* cubic EuPd3 (Pm-3m, no. 221): the Hubbard-I limit (on PBEsol, with multiplets scaled to measurement) valence state of the f-block ion (Hubbard-I limit) 3, VB → f electron transfer energy in the Hubbard-I limit 0.8 eV